HfWO5 (I4mm, No. 107)
functional: CHGNet 0.3.0 (machine-learned potential)
lowest zone-center optical phonon frequency (negative if imaginary): -148.9 1/cm

Ga4TeSeS2 (P3m1), -1% biaxial strain in the (0001) plane
functional: PBE+D3(BJ)
ε_zz (z normal to the (0001) plane): 0.572 %

Sr6Y2Cr4O15 (C2, No. 5)
functional: r2SCAN
computed k-mesh bandgap (can be wider than the actual bandgap, values under 0.1 eV given as 0): 0.89 eV

B6N5P (R3), -3.6% biaxial strain in the (0001) plane
functional: PBE
effective mass of electrons: 0.40 m₀

fluorite-type CoSi2 (Fm-3m)
functional: SevenNet-l3i5 (machine-learned potential)
lowest zone-center optical phonon frequency (negative if imaginary): 286.2 1/cm

CuZnAs (F-43m, No. 216), +2% biaxial strain in the (001) plane
functional: PBE
atomic volume: 17.6 Å³ per atom

BaSrMgReO6 (F-43m, No. 216), -1.5% uniaxial strain along [001]
functional: PBE
atomic volume: 13.1 Å³ per atom

CaAgGaSb2 (P3m1, No. 156), -2% biaxial strain in the (0001) plane
functional: PW91
density of states within about 0.2 eV of the Fermi energy: 0.284 states/eV per atom

In3B4As3Sb4 (R3m)
functional: PBE
formation enthalpy: 0.33 eV atom⁻¹

SnSi5Ge6 (P3m1, No. 156)
functional: r2SCAN
atomic volume: 22.4 Å³ per atom

α-GeTe
functional: WC
lowest zone-center optical phonon frequency (negative if imaginary): 78.26 1/cm

FeCoPtNi (Pmmm, No. 47), -0.8% uniaxial strain along [001]
functional: PBEsol
net magnetization: 1.40 μB per atom
experimental value: unstrained Fe0.25Co0.25Ni0.25Pt0.25 (alloy, Fm-3m): saturation moment per atom = 1.464 μB (magnetization isotherm at 50 K)

cubic WO3, -1.6% uniaxial strain along [001]
functional: SevenNet-l3i5 (machine-learned potential)
atomic volume: 14.2 Å³ per atom
experimental value: unstrained WO3 (P21/c): volume = 13.22 Å³/atom (diffraction)

NiSe (Fm-3m, No. 225), +1.5% biaxial strain in the (001) plane
functional: PBEsol
computed band gap E_g: 0.00 eV

BaPbZr2O6 (Amm2, No. 38)
functional: PBE
effective mass of electrons: 0.66 m₀

La3Al (Pm-3m)
functional: LDA
atomic volume: 29.3 Å³ per atom

LaCo2Si (R-3m, No. 166)
functional: PW91
formation enthalpy: -0.51 eV atom⁻¹

HfTi2TaO8 (Pmmm, No. 47)
functional: PBE
formation enthalpy: -3.04 eV atom⁻¹

delta-WN, -1.5% biaxial strain in the (11-20) plane
functional: PBE
remark: without LO-TO splitting
ω_max(Γ): 489 1/cm

ZrTiO4 (P2/c)
functional: CHGNet 0.3.0 (machine-learned potential)
atomic volume: 13.3 Å³ per atom

Mg2SiO4 (Fd-3m), -1.6% uniaxial strain along [110]
functional: PBEsol
lowest zone-center optical phonon frequency (negative if imaginary): 199.3 1/cm
average high-frequency dielectric constant: 3.054
static refractive index n(0) averaged over directions: 1.748
experimental value: unstrained Mg2SiO4 (forsterite): refractive index = 1.67 (at 589 nm, single value for birefringent crystal)

YF3 (P-3m1, No. 164), at 12 GPa
functional: HSE06@PBE
computed E_g^dir: 10.22 eV

SnSO4 (Pnma, No. 62)
functional: HSE06@PBE
computed band gap E_g: 5.15 eV

FeCoMnNi (Pmmm, No. 47), +1% uniaxial strain along [100]
functional: revTPSS
density of states within about 0.2 eV of the Fermi energy: 1.239 states/eV per atom
average v_F: 2.754 10⁵ m/s
spin polarisation of the electronic states near the Fermi level: 30.01 %
largest local spin magnetic moment μ_spin: 1.860 μB